Simulation summary

WAl2 (Cmcm), external pressure of 1.5 GPa by DFT-HSE06 -> lowest q = 0 optical phonon frequency ν_opt (minus sign if imaginary) 130.2 cm⁻¹
zinc blende BN, +2% uniaxial deformation along [001], cell otherwise fixed by r2SCAN+D3(BJ) -> ε_s 7.0; vs experimental value: unstrained BN (F-43m): static permittivity = 7.1 (300 K, infrared reflectivity)
Hg2Mg3S3Te2 (R3m) by MACE-MPA-0 (machine-learned potential) -> bulk modulus K 41 GPa
IrIn6 (P4/mmm), external pressure of 4 GPa by MACE-MPA-0 (machine-learned potential) -> average volume per atom 23.1 Å3/atom
Na4Ag2PSb (Amm2) by HSE12s -> computed minimum direct band gap 1.162 eV, orientationally averaged effective hole mass (harmonic average) 0.498 m0
Pb2HfTiO6 (Imm2) by DFT-r2SCAN -> electron band mass 0.41 m0
Zn2GeSiN4 (I-42m), ε_[001] = -2%, uniaxial by DFT-HSE06 -> computed band gap 3.31 eV
CdBe3S3Se (Pmm2), ε_[100] = +1.5%, uniaxial by DFT (LDA) -> total energy per atom referenced to zero strain 1.404 meV per atom, uniaxial stress (tension positive) 1.786 GPa
HgPb4S5 (R-3m) by r2SCAN+rVV10 -> average volume per atom 25.0 Å3/atom
In2Te (Cmcm), biaxial ε_∥ = +1%, (100) plane by DFT-HSE06 -> average volume per atom 31.6 Å3/atom
LiNaO (P4/nmm) by DD-RSH-CAM -> computed band gap 5.12 eV
Tl2HfBr2I4 (C2/m) by DFT-PBEsol -> average electronic part of the relative permittivity 5.711, polarization-averaged long-wavelength refractive index 2.390
HfW2Si2C5 (R3m) by DFT-PBEsol -> average volume per atom 12.3 Å3/atom
Bi4O7 (P-1), -1.5% biaxial strain in the (100) plane by DFT-HSE06 -> computed band gap 2.14 eV; vs experimental value: unstrained Bi4O7 (P-1): band gap = 1.89 eV (optical gap quoted from earlier work)
MgMn3SeSTe2 (Pm), lattice parameters set to MgCd3SeSTe2 values by DFT (LDA) -> net spin moment 1.88 μB/atom
Bi2Te3 (R3m) by PET-MAD-S 1.6+D3(BJ) (machine-learned potential) -> formation energy per atom -0.29 eV/atom; vs experimental value: Bi2Te3 (R-3m): formation enthalpy = -0.1642 eV/atom (powder, 298 K, EMF of concentration cells)